First-principles data

Task: estimate the PBE0@PBE result for HgMgS2 (P3m1) (uniaxial strain ∥ [0001]: +2%).
Answer: calculated Eg 2.3 eV

Q: What does PBE give for Cd4Zn3S7 (Imm2)?
A: The calculated Eg is 1.2 eV.

Q: What does PBEsol give for Hg2AsCl (P3m1) (with the lattice vectors of Cd2AsCl)?
A: The calculated Eg is 0.0 eV.

Q: What does r2SCAN give for In2GeSiO7 (Cm) (+1.5% biaxial strain in the (100) plane)?
A: The calculated Eg is 3.1 eV.

Q: What does PBE0@PBE give for HgZnS2 (P3m1)?
A: The calculated Eg is 1.9 eV.

Q: What does PBE give for Ga3AlAs4 (R3m)?
A: The calculated Eg is 0.7 eV.
As measured, Ga0.75Al0.25As (alloy, F-43m) has a band gap of 1.81 eV (film, 300 K, direct, reflectivity).

Q: What does r2SCAN give for YSc4N5 (I4/m) ((110) in-plane biaxial strain of +2%)?
A: The calculated Eg is 0.3 eV.

Task: estimate the HSE06@PBE result for cubic Sb2O3.
Answer: calculated Eg 4.0 eV
Experimentally, Sb2O3 (Fd-3m) has a band gap of 4.2 eV (senarmontite).

Q: What does PBE0@PBE give for cinnabar-type HgSe ((0001) in-plane biaxial strain of +1%)?
A: The calculated Eg is 1.7 eV.
Experiment gives unstrained HgSe (F-43m) a band gap of 0.0 eV (zero-gap material).

Q: What does revPBE give for a nanosheet of InSbTe3 (+3.2% in-plane biaxial strain)?
A: The calculated Eg is 0.5 eV.

Task: estimate the HSE06@PBE result for Ge3Si3N8 (R-3m) ((0001) in-plane biaxial strain of +1.5%).
Answer: calculated Eg 2.8 eV

Task: estimate the HSE06@PBE result for MoSe2 (R3m) (on the lattice of MoS2).
Answer: calculated Eg 0.9 eV
When MoSe2 (R3m) is measured, the optical gap is 1.54 eV (nanostructure, 1 layer, photoluminescence).